Calculated properties

According to PET-OMat-S (machine-learned potential), BaPb2Te3 [Immm] has a max. Γ phonon freq. (computed cell) of 128.4 cm⁻¹.

At the HSE03 level, AgCuFe2O4 [P-6m2] (remark: doubtful: the run may have ended in a false, metastable or unconverged electronic or spin state) shows a V/N of 10.7 Å³ per atom.

At the TM level, CuSbSr [P-6m2] shows an electronic density of states near the Fermi level (within about 0.2 eV) of 0.291 states/eV per atom and a ⟨v_F⟩ of 3.815 10⁵ m/s.

At the rVV10 level, S2Se4Sn2Ta [P3m1] shows a V/N of 24.6 Å³ per atom.

According to r²SCAN, Hg3Se4Te2Zn3 [Cm] (at 1.5 GPa) (remark: without LO-TO splitting) has a highest-frequency Γ mode without LO–TO splitting of 214 cm⁻¹.

According to M06-HF, Rb2AgIrCl6 [P-3m1] (remark: doubtful: the step to a band edge, which was taken from another method's bands, may not hold here) has a calculated direct band gap of 9.507 eV.

According to PET-OMAD-S+D3(BJ) (machine-learned potential), C3IN [P21/m] (on the lattice of C3BrN) has a wavenumber of the lowest-lying optical phonon at the Brillouin zone centre (negative if imaginary) of 52.61 cm⁻¹.

At the LDA level, AlAs2Ga3N2 [Fmm2] shows an E_f of -0.37 eV atom⁻¹.

According to r²SCAN, Al5NbRh4 [P4/mmm] has a V/N of 13.9 Å³ per atom.

At the GGA-PBEsol level, ordered Na0.6Li0.4I [Imm2] shows an incompressibility of 16 GPa.

According to HSE, CaCuIrSi2 [I-4m2] has a wavenumber of the lowest-lying optical phonon at the Brillouin zone centre (negative if imaginary) of 127.8 cm⁻¹.

At the LDA level, AsMoP [Pmn21] (remark: doubtful: it includes the strain energy of another functional's geometry) shows a mixing energy relative to MoAs2 and MoP2 in the P-6m2 structure of 10.42 meV per atom.

At the RPA@r²SCAN level, P2ReV [P-3m1] shows an E_f of -0.51 eV atom⁻¹.

According to vdW-DF2, Sn2NbTe2 [I4/mmm] (remark: without LO-TO splitting) has a highest-frequency Γ mode without LO–TO splitting of 142 cm⁻¹.

According to r²SCAN, SSe2Sn4Te [P4mm] (remark: without LO-TO splitting) has a highest-frequency Γ mode without LO–TO splitting of 218 cm⁻¹.

At the GFN1-xTB (tight binding) level, BrCl2Cu2HgI [P1] (+1.6% biaxial strain in the (001) plane) shows a calculated E_g of 2.12 eV.

At the PET-OMat-S (machine-learned potential) level, Hg3S2Se [P-4m2] shows a shear modulus (VRH average) of 16.34 GPa, a Hill-averaged Young's modulus of 43.81 GPa, an elastic modulus C11 of 73.40 GPa, an elastic modulus C12 of 24.02 GPa, an elastic modulus C13 of 40.21 GPa and an elastic modulus C33 of 57.23 GPa.

At the GGA-PBEsol level, CaO2Zn [Pnma] shows a θ_D from elastic constants of 518.2 K.

According to r²SCAN, SrAlSi [I41md] (remark: doubtful) has a ρλ along the c-axis of 23.28 10⁻¹⁶ Ω m².

At the MACE-MPA-0 (machine-learned potential) level, AuNb2Ta2 [C2/m] shows an incompressibility of 177 GPa.

According to GGA-PBEsol, AuCdSr2 [Amm2] has a room-temperature resistivity of 21.9 micro-ohm cm.

At the HSE level, Mg2SeTe [P3m1] (at 6 GPa) shows a calculated E_g of 2.92 eV.

According to PET-MAD-S 1.6 (machine-learned potential), AlCu4Sn [F-43m] (remark: without LO-TO splitting) has a highest-frequency Γ mode without LO–TO splitting of 325 cm⁻¹.

At the HSE level, Fr2H3Rb [I4/mmm] shows a calculated direct band gap of 3.062 eV.

According to SevenNet-0 (machine-learned potential), BaNiP2V [I-4m2] has a wavenumber of the lowest-lying optical phonon at the Brillouin zone centre (negative if imaginary) of 82.30 cm⁻¹.

According to HISS, Ga2InMg2Ru [C2/m] has a polycrystalline transverse sound velocity of 2.977 km s⁻¹ and a θ_D from elastic constants of 376.9 K.

At the PET-OMat-S (machine-learned potential) level, AlMoTi2 [P4/mmm] shows a V/N of 16.2 Å³ per atom.

At the r²SCAN+SOC level, BNaPt3 [P6/mmm] shows a V/N of 14.7 Å³ per atom. In the lab, it shows a volume of 14.67 Å³/atom (diffraction).

At the GGA-PBEsol level, Ni5Ti [Cmmm] (remark: without LO-TO splitting) shows a highest-frequency Γ mode without LO–TO splitting of 282 cm⁻¹.

At the GGA-PBEsol level, Ca2GaZn [Fm-3m] (on the lattice of Ca2AuGa) shows a room-temperature resistivity of 26.2 micro-ohm cm.

At the PET-OMat-S (machine-learned potential) level, CuGeTi2 [P4/mmm] (remark: without LO-TO splitting) shows a highest-frequency Γ mode without LO–TO splitting of 313 cm⁻¹.

At the HSE level, K3Se4V [I-43m] (on the lattice of Tl3VSe4) shows a mean NN distance of 2.626 Å and a ⟨d_NN⟩ (K site, 4-fold coordination) of 3.214 Å.